crystal & space group & lab value & method & remark & calculated electronic band gap [eV] \\
\hline
monoclinic tungsten dioxide & - & - & r2SCAN & - & 0.00 \\
Ir4W3Ta & Pmm2 & - & r2SCAN & - & 0.00 \\
bismuth selenide & C2/m & Bi2Se3 (tetradymite, R-3m): band gap 0.27 eV (298 K) & r2SCAN+rVV10 & - & 1.11 \\
geikielite (magnesium titanate) & R-3 & band gap 3.7 eV (298 K) & r2SCANh & - & 5.02 \\
MoYCa2O5N & Cmc21 & - & HSE06 & - & 4.14 \\
Sc2Nd2BaO7 & P42/mnm & - & r2SCAN & 4f levels left out & 4.10 \\
LuTe2 & C2/m & - & HSE06 & - & 0.69 \\
Ga8SbBr8Cl7 & P1 & - & rev-vdW-DF2 & - & 1.65 \\
SrLaInSeS3 & Pmc21 & - & HSE06 & - & 1.94 \\
A15 niobium & - & Nb (phase not stated): band gap 0 eV (a metal, no gap) & r2SCAN & - & 0.00 \\
Sr3Tl4O5 & P21/m & - & an optimally tuned hybrid with spin-orbit coupling & - & 2.92 \\
VP2O7 & I212121 & - & HSE06 & - & 4.28 \\
In2BaSe2 & R-3m & - & HSE06 & - & 1.09 \\
CS14 & R-3m & - & r2SCAN+rVV10 & - & 2.54 \\
lead titanate & Fd-3m & - & HSE06 & - & 0.00 \\
Fe4Zr3Ge2Si2 & Immm & - & r2SCAN & - & 0.00 \\
TaO5As & Pnma & - & HSE06 & - & 4.74 \\
ordered Sn0.5Ge0.5ClF2 & Cm & - & optB86b-vdW & - & 3.24 \\
WTeSe & P-6m2 & - & r2SCAN+rVV10 & - & 0.63 \\
KI & Pm-3m & KI (B1 (NaCl-type), Fm-3m): band gap 6.2 eV & HSE06 & - & 4.41 \\
Be2Pt3La & P6/mmm & - & PBEsol & - & 0.00 \\
Tc3Co & P63/mmc & - & OFR2 & - & 0.00 \\
stillwellite-type BaBAsO5 & - & - & r2SCAN & - & 4.58 \\
Li2MgSiS4 & Pnma & - & HSE06 & - & 4.46 \\
RbTaO3 & Pm-3m & - & HSEsol & - & 3.44 \\
CaPoO3 & R-3 & - & PBE0 & - & 4.83 \\
CdLi6Ge3Te2Se4S4 & C2 & - & evGW0 & - & 3.50 \\
NaSbTe2 & C2/c & NaSbTe2 (alloy, Fm-3m): band gap 0.47 eV & HSE06 & - & 0.60 \\
AlMg3NaTe5 & P213 & - & HSE06 & - & 2.97 \\
sodium tetrachloromercurate & Fd-3m & - & DD-r2SCANH with spin-orbit coupling & - & 5.62 \\
tritin tetroxide & P21/c & Sn3O4 (phase not stated): band gap 2.9 eV (approximate value) & HSE06 & - & 2.15 \\
In2Cs2SiP4 & Ibam & - & HSE06 & - & 2.24 \\